Formula	Space group	System	Theory	Remark	Result	lab value
Li4AgI5 (lithium silver iodide)	R-3m	-	PBE	-	average electron effective mass 0.64 m₀	-
Y2Ge2Te5	P-3m1	-	rev-vdW-DF2	-	V/N 30.9 Å3/atom	-
Au3Cu	Pm-3m	-	r²SCAN	doubtful	mean density of states in a window of roughly ±0.2 eV centred on E_F 0.320 states/eV per atom	-
KTiPCl	R3m	[0001] axis strained uniaxially by -1.5%	PET-OMat-S (machine-learned potential)	-	V/N 23.2 Å3/atom	-
face-centered cubic Ir	-	-	GFN1-xTB (tight binding)	-	bulk elastic modulus 213 GPa	bulk modulus 341 GPa (fcc, powder, 300 K, XRD in diamond-anvil cell)
ZnSnN2	R3m	-2% biaxial strain in the (0001) plane	r²SCAN	-	cell length a 3.323 Å; cell parameter along the c axis 16.63 Å; density 6.641 g/cc; ⟨d_NN⟩ 2.030 Å; minimum first-shell distance around Zn 2.007 Å; maximum first-shell bond length around zinc 2.103 Å	-
RuO4	C2/c	-	r²SCAN	doubtful	hole effective mass (harmonic mean over directions) 4.441 m₀	-
ZrTiS2Se2	-	sheet, +0.5% uniaxial strain along a shortest lattice vector	PBEsol	-	in-plane lateral strain -0.091 %	-
HfTiOs2As2	Amm2	-1% biaxial strain in the (100) plane	LDA	doubtful: the average over energy may be far from the value at the Fermi level itself, and can even change the other way	mean density of states in a window of roughly ±0.4 eV centred on E_F 0.548 states/eV per atom	-
MoReTe4	P-6m2	at 2 GPa	LDA	-	mean density of states in a window of roughly ±0.2 eV centred on E_F 0.640 states/eV per atom	-
AlIn3PSb3	R3m	-	PBEsol	-	softest optical mode frequency at q = 0 (negative if unstable) 39.09 1/cm	-
PbZnS2 (lead zinc sulfide)	P-6m2	-	r2SCAN+rVV10	-	calculated band gap 0.74 eV	-